Q: What does MACE-MPA-0 (machine-learned potential) give for RhCo (space group P-6m2) (+0.5% biaxial strain in the (11-20) plane)?
A: The mean atomic volume is 13 Å3/atom.

Q: What does GGA-PBE give for CuAgCl2 (space group P-4m2)?
A: The calculated lowest direct band-gap energy E_dir is 0.399 eV.

Q: What does DFT-LDA give for HgZn2PAs (space group P4mm)?
A: The E_form is 0.1 eV atom⁻¹.

Q: What does DFT-LDA give for AgCuMg2 (space group P4/mmm)?
A: The DOS within ~0.2 eV of EF is 0.296 states/eV per atom and the mean Fermi velocity ⟨vF⟩ is 11.10 10⁵ m/s.

Task: estimate the PET-OMat-S (machine-learned potential) result for rock-salt LaN (space group Fm-3m).
Answer: incompressibility 118 GPa
In the lab, it shows a bulk modulus of 135.5 GPa (powder, high-pressure XRD).

Task: estimate the HSE03 result for ZrO2 (space group I4/m).
Answer: calculated lowest direct band-gap energy E_dir 5.626 eV
When ZrO2 (monoclinic, P21/c) is measured, the smallest direct gap is 5.3 eV (electron energy loss spectroscopy).

Task: estimate the LAK result for Ca3AsSb (space group Pmm2) (-1% biaxial strain in the (001) plane).
Answer: energy relative to the unstrained structure 1.628 meV atom⁻¹ and mean biaxial stress (tension positive) -0.736 GPa

Task: estimate the GGA-PBEsol result for Hf2ZrNb2N5 (space group Immm).
Answer: maximum distance from N to its first-shell neighbors 2.249 Å

Task: estimate the SCAN result for B2 TiPd (space group Pm-3m).
Answer: mean atomic volume 16 Å3/atom
As measured, TiPd (Pm-3m) has a volume of 16.08 Å³/atom (diffraction).

Task: estimate the GGA-PBEsol result for Cu3PSb (space group Pmm2).
Answer: E_form 0.1 eV atom⁻¹

Task: estimate the SCAN result for SnSiO4 (space group Cmmm).
Answer: directionally averaged hole effective mass (harmonic mean) 1.396 m_e

Task: estimate the PBE+D3(BJ) result for W2S3Se (space group P3m1) (-1% biaxial strain in the (0001) plane).
Answer: lattice parameter a 3.152 Å, c 12.34 Å, density 8.488 g/cm^3, avg. NN distance rNN 2.423 Å, shortest S nearest-neighbour distance 2.400 Å and maximum distance from S to its first-shell neighbors 2.408 Å

Q: What does PBEsol+SOC give for Sn3Ge2C (space group P3m1)?
A: The DOS within ~0.2 eV of EF is 0.297 states/eV per atom.

Task: estimate the GGA-PBEsol result for MgSiPAs (space group R3m) (biaxially strained by -1.5% in the (0001) plane).
Answer: lattice parameter a 3.836 Å, c 20.45 Å, density 3.026 g/cm^3, avg. NN distance rNN 2.339 Å, shortest P nearest-neighbour distance 2.381 Å and maximum distance from P to its first-shell neighbors 2.578 Å

Task: estimate the SCAN result for NaNbN2 (space group R-3m) (biaxially strained by +3% in the (0001) plane).
Answer: directionally averaged hole effective mass (harmonic mean) 0.303 m_e, energy relative to the unstrained structure 28.23 meV atom⁻¹ and mean biaxial stress (tension positive) 12.68 GPa

Task: estimate the GGA-PBEsol result for an atomically thin sheet of PtTe (remark: without LO-TO splitting).
Answer: highest Γ-point phonon frequency 176 cm^-1

Task: estimate the MACE-MPA-0 (machine-learned potential) result for CdHg2Se2Te (space group Imm2) (remark: without LO-TO splitting).
Answer: highest Γ-point phonon frequency 117 cm^-1

Task: estimate the PET-OMAD-S (machine-learned potential) result for HfZr2TaN4 (space group P3m1).
Answer: mean atomic volume 11 Å3/atom

Task: estimate the r²SCAN result for an atomically thin sheet of ordered Mo0.25W0.75Se2.
Answer: calculated lowest direct band-gap energy E_dir 1.590 eV

Q: What does MACE-MPA-0 (machine-learned potential) give for YRu3Si2 (space group P6/mmm) (biaxially strained by -0.5% in the (11-20) plane)?
A: The mean atomic volume is 16 Å3/atom.

Q: What does rev-vdW-DF2 give for BN (space group P-6m2) (biaxially strained by +3% in the (0001) plane) (remark: doubtful: the k-points may have missed a band edge, or a crossing of bands)?
A: The me* is 0.83 m_e.

Q: What does r²SCAN give for PbMn2SeTe2 (space group Imm2) (at the lattice parameters of PbMg2SeTe2)?
A: The avg. NN distance rNN is 2.756 Å and the mean Mn-site bond distance (CN = 4) is 2.744 Å.

Task: estimate the GGA-PBEsol result for Ti3Co3GeSi2 (space group P-62m) (under 12 GPa pressure).
Answer: lattice parameter a 5.866 Å, c 3.671 Å, density 6.820 g/cm^3 and avg. NN distance rNN 2.352 Å

Task: estimate the DFT-LDA result for a sheet of SnBiSbTe4.
Answer: IP 5.1 eV